Simulation summary

| crystal | space group | system | theory | result | observed |
|---|---|---|---|---|---|
| orthorhombic Pt$_5$Ag$_3$ | #65 | neutral vacancy on the silver sublattice (V$_{\mathrm{Ag}}$) (next to 4 Ag and 8 Pt), calculated in a cell of 32 atoms | DFT (r2SCAN) | average outward movement of the atoms coordinating the defect site -0.061 Å; maximum host-atom displacement 0.172 Å | - |
| Hf6FeNi | I4/mmm | (100) surface, 11.2 Å film | hybrid DFT (HSE06) | vacuum work function 3.84 eV | - |
| rhombohedral InAl$_6$P$_4$As$_3$ | #160 | neutral hydrogen in an interstitial position (H$_{\mathrm{i}}$), 42-atom cell, μ$_i$ = μ$_i$(pure element) | DFT (r2SCAN) | energy of formation 1.99 eV | - |
| orthorhombic La$_2$Rh$_3$PtP$_4$ | #21 | neutral carbon in an interstitial position (C$_{\mathrm{i}}$), 30-atom cell, μ$_i$ = μ$_i$(pure element) | DFT (r2SCAN) | energy of formation 2.21 eV | - |
| Pr2O2Te | I4/mmm | (100) surface, 4.0 Å film | DFT (r2SCAN) | surface energy σ 0.65 J/m² | - |
| cubic Mn$_2$ZnGa | #225 | (110) facet, 4.1 Å thick | r2SCAN+rVV10 | surface energy σ 1.45 J/m² | - |
| orthorhombic NaAgN$_2$O$_4$ | #43 | (100) facet, 9.6 Å thick | TASK | ionization potential 5.48 eV | - |
| LiInSi$_2$O$_6$ clinopyroxene | - | (001) facet, 5.1 Å thick | DFT (PBEsol) | electron affinity 4.70 eV | - |
| orthorhombic TaNiP | #62 | - | DFT (r2SCAN) | density of states within about 0.4 eV of the Fermi energy 0.304 states/eV per atom | - |
| YAgSn2S4 | P2/m | - | MACE-MPA-0 (machine-learned potential) | enthalpy of formation -0.81 eV atom⁻¹ | - |
| rhombohedral GaF$_3$ (gallium trifluoride) | #166 | - | DFT (r2SCAN) | arithmetic mean of the Voigt and Reuss shear moduli 62.37 GPa; E$_{VRH}$ 161.2 GPa; Debye temperature from elastic constants 557.6 K | - |
| Ti2MnFe | P4/mmm | - | PBEsol+DMFT | largest persistent d-electron local moment in the paramagnet 0.407 μ_B; max. instantaneous d moment 1.906 μ_B; ratio of the quasiparticle effective mass to the band mass 1.391 | - |
| tetragonal Sr$_4$Cu$_4$ScAl$_3$N$_4$ | #107 | - | DFT (r2SCAN) | average volume per atom 17.8 Å³/atom | - |
| orthorhombic Cu$_2$Zn$_3$ | #43 | (100) facet, 4.3 Å thick | PET-OMAD-S (machine-learned potential) | surface energy σ 1.08 J/m² | - |
| hexagonal Rh$_3$Sn | #194 | (10$\bar{1}$0) facet, 9.6 Å thick | DFT (PBEsol) | calculated band gap E$_g$ 0.00 eV | - |
| trigonal MgZn$_3$Te$_4$ | #156 | (11$\bar{2}$0) facet, 10.8 Å thick | hybrid DFT (HSE06) | calculated band gap E$_g$ 2.86 eV | bulk MgZn3Te4 (alloy, F-43m): band gap 2.4 eV (UV-vis-NIR transmittance) |